According to HSE06, a free-standing 2D crystal of BiSbTe3 (R3m) (layer count 2) has a theoretical E_gap of 0.7 eV. At the PBEsol+D3(BJ) level, the (001) Zn2C surface (P4_2/mnm) (8.2 Å thick film) shows a theoretical E_gap of 0.0 eV. At the PBE level, a (001)-oriented film of TiSe (thickness ≈ 9 Å, B substituted for the outermost Se) shows a theoretical E_gap of 0.0 eV. According to HSE06, the (010) La3LuO6 surface (Cm) (7.7 Å thick film) has a theoretical E_gap of 3.9 eV. At the HSE03 level, a (11-20)-oriented film of HgCdSe2 (thickness ≈ 9 Å, S substituted for the outermost Se) shows a theoretical E_gap of 1.7 eV. According to HSE06@PBE, Ga3As2Sb (Imm2) has a theoretical E_gap of 0.8 eV. At the PBE level, the (10-10) ScNbC2 surface (R-3m) (3.7 Å thick film) shows a theoretical E_gap of 0.2 eV. At the HSE06@PBE level, GeSi2N4 (Pm) shows a theoretical E_gap of 5.0 eV. According to PBEsol, the (11-20) MgZnO2 surface (P3m1) (8.2 Å thick film) has a theoretical E_gap of 2.1 eV. When Mg0.5Zn0.5O (alloy) is measured, the band gap is 4.5 eV (film). According to SCAN, Cd4Se3S (Cm) has a theoretical E_gap of 1.1 eV. At the vdW-DF-cx level, the (11-20) 2H-AlN surface (4.7 Å thick film) shows a theoretical E_gap of 2.0 eV. Measurements on bulk AlN (wurtzite, P63mc) find a band gap of 6.3 eV (298 K). At the r²SCAN+D3(BJ) level, AsPI6 (R3) shows a theoretical E_gap of 2.3 eV. According to r2SCAN, the (100) surface of PtPdSi2 (Pmn21) (5.3 Å film) has a theoretical E_gap of 0.0 eV. According to LAK, the (11-20) surface of MgZnSe2 (R3m) (8.3 Å film) has a theoretical E_gap of 3.0 eV. According to PBE, the (001) Ta2NbSi6 surface (C222) (13.1 Å thick film) has a theoretical E_gap of 0.0 eV. At the RPBE level, a (11-20)-oriented film of GeTe (thickness ≈ 13 Å, Pb substituted for the outermost Ge) shows a theoretical E_gap of 0.6 eV. At the LDA level, a free-standing 2D crystal of PtS2 (P-3m1) (layer count 2) shows a theoretical E_gap of 0.7 eV. Experimentally, PtS2 (1T layered, P-3m1) has a band gap of 1.03 eV (few layers, film, 3.8 nm, 77 K, STS). At the r²SCAN+D4 level, a free-standing 2D crystal of In3Se2S shows a theoretical E_gap of 1.9 eV. According to HSE06, the (010) surface of Lu2YN3 (Immm) (7.2 Å film) has a theoretical E_gap of 1.2 eV. According to r2SCAN, Li2TaNbO6 (C2) has a theoretical E_gap of 4.2 eV. According to PBEsol, a sheet of Ge4TeSe3 has a theoretical E_gap of 0.9 eV. At the r2SCAN level, HfZrPt2Ge2 (P-4m2) shows a theoretical E_gap of 1.4 eV. According to RPBE, the (110) chalcopyrite BeSnAs2 surface (I-42d) (4.0 Å thick film) has a theoretical E_gap of 0.9 eV. According to HSE06, a free-standing 2D crystal of Bi2TeSe2 (C2/m) (layer count 2) has a theoretical E_gap of 0.9 eV. In the lab, bulk Bi2TeSe2 (alloy, R-3m) shows a band gap of 0.25 eV (ARPES at 10-80 K).